DFT-PBEsol run on Hf3NbCN2 (Imm2) finished: cell volume per atom = 13 Å^3/atom
PBEsol+DMFT run on FeMn5 (P4/mmm), cell parameters taken from FeNi5 finished: maximum dynamically screened moment of a d shell in the paramagnetic state = 0.703 Bohr magnetons, maximum short-time (τ = 0) d-shell moment = 2.161 Bohr magnetons, quasiparticle mass enhancement 1/Z = 1.863
DFT-HSE06 run on Rh4AgCu (Amm2) finished: cell volume per atom = 14 Å^3/atom
DFT-PBEsol run on SiO2 (Ia-3d), (111) biaxial strain, ε = +1.5% (remark: without LO-TO splitting) finished: ω_max(Γ) = 1181 cm^-1 [experiment: unstrained SiO2 (rutile (stishovite), P42/mnm): highest zone-centre phonon = 967 cm⁻¹ (Raman scattering)]
SCAN+rVV10 run on fcc Ar (Fm-3m), (111) biaxial strain, ε = +1.6% finished: calculated energy band gap = 9.5 eV [experiment: unstrained Ar (fcc, Fm-3m): band gap = 14.2 eV]
PET-MAD-S 1.6 (machine-learned potential) run on TaNb2VN4 (Pmm2), at p = 3 GPa finished: frequency of the lowest Γ-point optical mode (negative values denote imaginary frequencies) = 176.5 cm^-1
optB88-vdW run on Hf3W2C2N3 (R3m) finished: calculated energy band gap = 0.0 eV
GAM run on Cr3Os (Pm-3n) (remark: doubtful: the average over energy may be far from the value at the Fermi level itself, and can even change the other way) finished: density of states within about 0.2 eV of the Fermi energy = 1.399 states/eV per atom